La2I5 (P21/m): theory against experiment

### Volume
| source | value | notes |
|---|---|---|
| r²SCAN | 41.55 Å³/atom | calculated |
| r²SCAN+rVV10 | 40.01 Å³/atom | calculated |
| GGA-PBEsol | 38.14 Å³/atom | calculated |
| lab | 39.52 Å³/atom | 293 K, diffraction |